DFT results

PET-OMat-S (machine-learned potential) predicts that Rb2MnFeC6N6 (space group Fm-3m) (-1% strain applied along the [111] axis) has a volume of 15.6 Å³ per atom.

r²SCAN predicts that YAlCO (space group R-3m) has a volume of 13.4 Å³ per atom.

GGA-PBEsol gives Al6BAs7 (space group R3m) a volume of 21.6 Å³ per atom.

r²SCAN gives Ta7Pt6 (space group R-3m) a volume of 16.7 Å³ per atom.

HSE predicts that Pb2CuInO3S (space group P4/nmm) has a volume of 16.3 Å³ per atom.

HSE gives In2Ga4AlP7 (space group R3m) a volume of 21.9 Å³ per atom.

r²SCAN predicts that Bi2O2Se (space group I4/mmm) has a volume of 18.6 Å³ per atom. When it is measured, the volume is 18.49 Å³/atom (diffraction).

r²SCAN predicts that Pd2AgCu2In (space group P-6m2) (8 GPa) has a volume of 14.5 Å³ per atom.

PET-OMat-S (machine-learned potential) predicts that Mn6NiBi2 (space group P-62m) (remark: doubtful: it relaxed to a cell whose proportions differ from the given one's by over 8%) has a volume of 18.2 Å³ per atom.

HSE gives SrV2O6 (space group P-31m) a volume of 12.7 Å³ per atom. When SrV2O6 (Pnma) is measured, the volume is 12.49 Å³/atom (diffraction).

rev-vdW-DF2 gives La2GeBr2 (space group P-3m1) a volume of 33.1 Å³ per atom.

rev-vdW-DF2 predicts that TlOBr (space group Pmmn) has a volume of 23.5 Å³ per atom.

PET-MAD-S 1.6 (machine-learned potential) gives CdHg3Mg4S2Se6 (space group Cm) (+1% strain applied along the [010] axis) a volume of 27.1 Å³ per atom.

SevenNet-l3i5 (machine-learned potential) predicts that β-tridymite SiO2 has a volume of 17.3 Å³ per atom. As measured, it has a volume of 15.23 Å³/atom (diffraction).

HISS+SOC gives La2Zn5Al3 (space group P-4m2) (at 4.5 GPa) a volume of 19.1 Å³ per atom.

r²SCAN predicts that Sc4In2GaN7 (space group I4mm) has a volume of 11.6 Å³ per atom.